Simulation summary

According to TASK, Ge$_2$SSe (Pmn2$_1$, No. 31) has a hole eff. mass (directional harmonic avg.) of 0.300 m0.
According to PET-OMat-S (machine-learned potential), ZnS (P63mc) (-2% biaxial strain in the (0001) plane) has a volume of 19.6 Å^3/atom. As measured, unstrained ZnS (16-layer polytype, P63mc) has a volume of 19.78 Å³/atom (diffraction).
According to r2SCAN, Ge$_2$SiC$_3$ (P3m1, No. 156) has a formation energy from the elements of 0.22 eV/atom.
According to PBE+U, V$_3$Zn$_2$O$_8$ (P31c, No. 159) has a volume of 11.2 Å^3/atom.
According to PET-OMat-S (machine-learned potential), Ni$_3$Co (R$\bar{3}$m, No. 166) has a lowest Γ-point phonon frequency excluding acoustic modes (imaginary reported as negative) of 105.5 1/cm.
According to CHGNet 0.3.0 (machine-learned potential), MoNbO$_5$ (Amm2, No. 38) ((001) in-plane biaxial strain of -2.25%) has a volume of 13.8 Å^3/atom.
According to rev-vdW-DF2, Ag$_{17}$La$_2$ (R$\bar{3}$m, No. 166) (cell parameters taken from La$_2$Zn$_{17}$) has a density of states N(E) averaged over approximately E$_F$ ± 0.4 eV of 0.427 states/eV per atom.
According to PBE, tin(IV) oxide (SnO$_2$) (P6$_2$22, No. 180) (cell parameters taken from TiO$_2$) (remark: doubtful) has a hole eff. mass (directional harmonic avg.) of 5.391 m0.
According to PET-OMat-S+D3(BJ) (machine-learned potential), elemental selenium (Se) (P3$_1$21, No. 152) has a volume of 25.3 Å^3/atom. Measurements on it find a volume of 27.26 Å³/atom (diffraction).
According to PBEsol, SnIn$_3$Ag$_3$Sb (Pmm2, No. 25) has a volume of 23.0 Å^3/atom.
According to PBE+D3(BJ), W2S3Se (Cm) (-0.5% uniaxial strain along [010]) has a strain-induced change in total energy of 0.364 meV per atom and a σ$_{uniaxial}$ (tensile > 0) of -1.151 GPa.
According to HSE06+D3(BJ), Sn2S3Se (Cm) (Cm order with 38% unlike pairs) has a calculated bandgap energy of 1.52 eV.
According to MACE-MPA-0 (machine-learned potential), Ti4IrAg3 (P4/mmm) has a stiffness matrix element C11 of 109.0 GPa, a stiffness matrix element C12 of 131.3 GPa, a stiffness matrix element C13 of 96.02 GPa, a stiffness matrix element C33 of 139.0 GPa and a stiffness matrix element C44 of 49.50 GPa.
According to rVV10, MoW$_2$O$_6$ (P3m1, No. 156) has a lowest Γ-point phonon frequency excluding acoustic modes (imaginary reported as negative) of 21.44 1/cm.
According to GFN1-xTB (tight binding), Co2NiSi6 (P-3m1) (-3.6% biaxial strain in the (0001) plane) has a volume of 13.9 Å^3/atom.
At the GW (G₀W₀@PBEsol) level, silver aluminium oxide (AgAlO$_2$) (P6$_3$/mmc, No. 194) ((0001) in-plane biaxial strain of +3%) shows a calculated E$_g$^dir of 4.140 eV.